We ran BEEF-vdW on monoclinic C6Cr3Ti2W [C2/m] (-1.5% uniaxial strain along [010]) and found that its V/N is 9 Å³ per atom.
We ran mBEEF on PbGe3 [P-4m2] and found that its V/N is 27 Å³ per atom.
When trigonal GaInP2 [P3m1] is calculated with SCAN, the V/N is 23 Å³ per atom.
When rhombohedral Pd2RuSc4Zn [R-3m] is calculated with MACE-MPA-0 (machine-learned potential), the V/N is 18 Å³ per atom.
We ran GGA-PBEsol on V6Ru7 [R-3m] (+1.5% uniaxial strain along [0001]) and found that its V/N is 13 Å³ per atom.
We ran AM05 on tetragonal CsH2Rb [P4/mmm] (-1.2% biaxial strain in the (110) plane) and found that its V/N is 25 Å³ per atom.
We ran GGA-PBEsol on rhombohedral Ba2BiBr [R-3m] and found that its V/N is 41 Å³ per atom.
When orthorhombic PdV4 [Fmmm] (at 12 GPa) is calculated with r²SCAN, the V/N is 13 Å³ per atom.
We ran rev-vdW-DF2 on trigonal S4Sn3Te2 [P-3m1] and found that its V/N is 26 Å³ per atom.
We ran r²SCAN on orthorhombic MgPb2S3 [Amm2] and found that its V/N is 25 Å³ per atom.
We ran MACE-MPA-0 (machine-learned potential) on D019 Ir3Mo and found that its V/N is 15 Å³ per atom. As measured, it has a volume of 14.29 Å³/atom (diffraction).
When Hf3PAs [Cmcm] is calculated with r²SCAN, the V/N is 19 Å³ per atom.
When CaMgNiGa2 [P4/mmm] (at 6 GPa) is calculated with OFR2, the V/N is 18 Å³ per atom.
We ran CHGNet 0.3.0 (machine-learned potential) on monoclinic Mo3Ru [P2_1/m] (remark: doubtful: it relaxed to a cell whose proportions differ from the given one's by over 8%) and found that its V/N is 15 Å³ per atom.
We ran HSE06+D3 on monoclinic C4H6N6O3 [C2/c] (at 1 GPa) and found that its V/N is 9 Å³ per atom. In experiments on C4H6N6O3 (C2/c) at ambient pressure, the volume is 9.76 Å³/atom (100 K, diffraction).
When rhombohedral Si4Zr5 [R-3m] (+2.25% biaxial strain in the (0001) plane) is calculated with r²SCAN, the V/N is 21 Å³ per atom.
When trigonal C5Si6Sn [P3m1] (at 0.5 GPa) is calculated with r²SCAN+rVV10, the V/N is 13 Å³ per atom.
When trigonal Se2Te4Zr3 [P-3m1] (-2.25% biaxial strain in the (0001) plane) is calculated with r²SCAN+rVV10, the V/N is 28 Å³ per atom.
When rhombohedral CaSe2Y [R-3m] is calculated with r²SCAN, the V/N is 25 Å³ per atom.
When triclinic C30H36Br2N2O4 [P-1] is calculated with r²SCAN+D3(BJ) (remark: doubtful: the cell isn't fully relaxed), the V/N is 9 Å³ per atom. Measurements on it find a volume of 9.52 Å³/atom (153 K, diffraction).
We ran vdW-DF-C09 on orthorhombic PdSn4 [Ccce] (+1% uniaxial strain along [100]) and found that its V/N is 24 Å³ per atom. In experiments on unstrained PdSn4 (Ccce), the volume is 23.55 Å³/atom (diffraction).
When WC-type TeZr (+1.5% uniaxial strain along [1-100]) is calculated with GGA-PBEsol, the V/N is 24 Å³ per atom. When unstrained TeZr (P-6m2) is measured, the volume is 23.68 Å³/atom (diffraction).
When tetragonal Cd2Mg3Te6Zn [P-4m2] is calculated with GGA-PBEsol, the V/N is 33 Å³ per atom.
We ran SevenNet-l3i5+D3(BJ) (machine-learned potential) on monoclinic O2SSeTe2 [Pm] (-2% biaxial strain in the (001) plane) (remark: doubtful: it relaxed to a cell whose proportions differ from the given one's by over 8%) and found that its V/N is 17 Å³ per atom.
We ran r²SCAN on trigonal BaIr2O6Sr [P3m1] and found that its V/N is 15 Å³ per atom.
When cubic Ru3V [Pm-3m] is calculated with WC, the V/N is 13 Å³ per atom.
When rhombohedral CuF6Pt [R-3] (at 4 GPa) is calculated with PET-OMat-S (machine-learned potential), the V/N is 12 Å³ per atom. As measured, CuF6Pt (P-1) at ambient pressure has a volume of 12.28 Å³/atom (diffraction).
We ran GGA-PBEsol on cubic AuSbSn [P-43m] and found that its V/N is 25 Å³ per atom.
When triclinic As4O7S [P-1] (at 3 GPa) is calculated with SevenNet-0+D3(BJ) (machine-learned potential), the V/N is 14 Å³ per atom.
We ran r²SCAN on C3GaTi4 MAX phase (-1% biaxial strain in the (0001) plane) and found that its V/N is 12 Å³ per atom.
We ran rev-vdW-DF2 on TaS2 [R-3m] and found that its V/N is 19 Å³ per atom. Measurements on TaS2 (Fmm2) find a volume of 35.06 Å³/atom (diffraction).
We ran LDA on orthorhombic MoO3 [Cmcm] (-0.8% biaxial strain in the (100) plane) and found that its V/N is 12 Å³ per atom. Measurements on unstrained MoO3 (Pnma) find a volume of 12.68 Å³/atom (293 K, diffraction).